crystal  space group  system  method  bulk modulus B0 [GPa]  experimental value
TiNiSi2  P4/mmm, No. 123  -  PBEsol  171  -
BaTaO3  Pm-3m  -  PET-MAD-S 1.6 (machine-learned potential)  177  -
Li2CoGeO4  P2/m, No. 10  -  SevenNet-0 (machine-learned potential)  110  -
B2 NiTi  -  -  EAM (force field)  130  bulk modulus = 140 GPa (B2)
Ca2TiMoO6  Fm-3m, No. 225  -  SevenNet-l3i5 (machine-learned potential)  174  -
ordered Hf0.25Zr0.75O2  C222, No. 21  -  PBE  174  -
CaIrO3-type NaMgF3  -  started as Cmcm  r2SCAN  72  bulk modulus = 54 GPa (powder, high-pressure XRD equation of state extrapolated to zero pressure)
face-centered cubic Co  -  -  PBEsol  249  bulk modulus = 187 GPa (fcc)
spinel ZnAl2Se4  -  -  PBE  67  ZnAl2Se4 (defect chalcopyrite, I-4): bulk modulus = 43.7 GPa (second-order Birch-Murnaghan fit, high-pressure X-ray diffraction)
Ga2BN3  R3  -  PET-MAD-S 1.6 (machine-learned potential)  238  -
bcc Cs  -  -  rev-vdW-DF2  3  bulk modulus = 2 GPa (300 K)
Cu2GaAlO4  Pc  -  SevenNet-0 (machine-learned potential)  99  -
CoNi2Al  R3m  -  PET-OMat-S (machine-learned potential)  163  -
clausthalite (PbSe)  -  -  GFN1-xTB (tight binding)  97  bulk modulus = 50 GPa
ordered In0.5Sc0.5N  P-4m2, No. 115  -  PET-OMAD-S (machine-learned potential)  136  -
ZrPtS4  P-1, No. 2  -  PET-OMAD-S+D3(BJ) (machine-learned potential)  46  -
rock-salt PbTe  -  -  rVV10  40  bulk modulus = 40.85 GPa (rock salt, single crystal, from stiffness constants)
NaCuSe  P4/nmm, No. 129  -  PET-OMat-S (machine-learned potential)  41  -
LuTbFe4  F-43m, No. 216  -  PET-OMat-S (machine-learned potential)  74  -
In4P2AsSb  P-42m, No. 111  -  PBEsol  56  -
TaVMoO8  P1, No. 1  P1 order with 100% unlike pairs  PET-OMat-S (machine-learned potential)  98  -
rutile SnO2  P42/mnm, No. 136  at 5 GPa  PBEsol  216  SnO2 (P42/mnm) at ambient pressure: bulk modulus = 205 GPa
BaPbNb2O6  P4/mmm, No. 123  -  MACE-MPA-0 (machine-learned potential)  167  -
GaB3N2P2  P3m1, No. 156  -  PET-OMat-S (machine-learned potential)  174  -
ZrTi3Si3Ge  Pm, No. 6  -  PET-OMat-S (machine-learned potential)  138  -
Cd4SSeTe2  P2/m  -  PBE  55  -
rhombohedral WS2  -  -  LDA  73  WS2 (P63/mmc): bulk modulus = 61 GPa
L12 Zr3Al  -  -  MACE-MPA-0 (machine-learned potential)  113  -
Co2PtSi6  P-3m1, No. 164  -  SevenNet-0 (machine-learned potential)  163  -
PbSiC2  P3m1, No. 156  -  PBEsol  145  -
Zn6SSe5  R3  -  PBEsol  67  -
Si  Ia-3  -  SCC-DFTB (tight binding)  101  bulk modulus = 117 GPa (Si-III (bc8), pressure derivative fixed at 5, compression)